Crystal  Space group  System  Method  Remark  Result  measured
CuS2  Pa-3  (001) surface, 5.7 Å film  GGA-PBEsol  -  E_surf 0.33 J/m^2  -
monoclinic Ta2AsPO10  C2  -  r²SCAN  -  average electron effective mass 0.89 m_e  -
tetragonal BSbO4  I41/amd  (110) face, film thickness 4.4 Å  GGA-PBEsol  -  E_surf 1.17 J/m^2  -
NaBiSe2  R3m  neutral Se interstitial, 32-atom cell, from the pure elements  PBE+D4  doubtful: it includes the strain energy of another functional's geometry  E_form 2.21 eV  -
B2 AlIr  -  (110) face, film thickness 6.3 Å  GGA-PBEsol  -  E_surf 2.22 J/m^2  -
orthorhombic Mo2Ta3  Fmmm  (010) face, film thickness 6.9 Å  GGA-PBEsol  -  electron work function 4.83 eV  -
orthorhombic iron disulfide  -  -  r²SCAN  -  lattice parameter a 4.431 Å; unit-cell edge length b 5.401 Å; unit-cell parameter c 3.379 Å  a = 4.447, b = 5.429, c = 3.385 Å (marcasite, single crystal, 160 K, Pnnm setting, single-crystal X-ray diffraction, on the paper's own axes)
cubic Co2MnGe  Fm-3m  -  r²SCAN  -  density of states within about 0.4 eV of the Fermi energy 0.358 states/eV per atom; largest single-site spin moment (m_max) 3.177 μ_B  ordered moment = 3.61 μB (for Mn, spin moment, neutron scattering)
monoclinic NiLiP2O7  C2  neutral oxygen vacancy (VO) (site 3 of 4), 33-atom supercell  r²SCAN  -  maximum displacement of a host atom from its unrelaxed position 0.925 Å  -
monoclinic Ge5SSeTe3  Cm  (010) face, film thickness 4.1 Å  DFT-LDA  -  calculated direct band gap 1.022 eV  -
ZrAl3  C2/m  W substituting for Zr, 1 in 8  r²SCAN  -  density of states within about 0.4 eV of the Fermi energy 0.283 states/eV per atom  -
gallium phosphide  -  (110) face, film thickness 9.7 Å  GGA-PBE  -  IP 5.34 eV  ionisation energy = 6.01 eV ((110) face)
trigonal Sn2CdNi  P-3m1  (10-10) face, film thickness 14.6 Å  GGA-PBE  doubtful: it includes the strain energy of another functional's geometry  E_surf 0.61 J/m^2  -
rhombohedral GaAlNd2O6  R-3  -  MACE-MPA-0 (machine-learned potential)  -  compression modulus 181 GPa  -
cubic ruthenium  Fm-3m  (001) face, film thickness 9.4 Å  DFT-LDA  -  density of states within about 0.2 eV of the Fermi energy 1.447 states/eV per atom  -
trigonal ZnMgO2  P-3m1  -  HSE06@PBE  -  calculated maximum gap around the Fermi energy 3.772 eV; calculated occupied-unoccupied gap 3.772 eV  ZnMgO2 (alloy, P63mc): band gap = 4.5 eV (film)
trigonal Mg2SrAs2  P-3m1  neutral strontium self-interstitial (Sr(i)), 30-atom supercell, -3% in-plane biaxial strain, (0001)-oriented in the ordered crystal's frame, pure-element reservoirs  PET-OMat-S+D3(BJ) (machine-learned potential)  -  E_form 2.32 eV  -
orthorhombic Ta2HfSi6  C222  (001) face, film thickness 13.3 Å  WC  doubtful: it includes the strain energy of another functional's geometry  E_surf 2.62 J/m^2  -
B2 cesium hydride  -  (110) face, film thickness 16.3 Å  HSE  -  calculated bandgap energy 2.68 eV  CsH (Fm-3m): band gap = 4.4 eV (at zero pressure)
orthorhombic TiSO  Cmmm  -  GGA-PBE  doubtful: it includes the strain energy of another functional's geometry  formation energy referenced to the P42/mnm phases of TiO2 and TiS2 97.58 meV atom⁻¹  -
monoclinic Cu5In3O4  P2  (100) face, film thickness 9.0 Å  PW91  doubtful: it includes the strain energy of another functional's geometry  E_surf 0.29 J/m^2  -
monoclinic Ti2SiGe3  P2/c  -  DFT-LDA  -  calculated bandgap energy 0.00 eV  -
monoclinic Sn2VS3Se3  Cm  -  PBE+D3(BJ)  -  lattice parameter a 19.48 Å; unit-cell edge length b 3.601 Å; unit-cell parameter c 5.756 Å; theoretical density 5.116 g/cm3; mean nearest-neighbour distance 2.498 Å; lattice angle β of the conventional cell 91.92 °  -
trigonal SiGe  P-3m1  (11-20) face, 5.9 Å film with H-terminated surfaces  GGA-PBE  -  IP 5.08 eV  -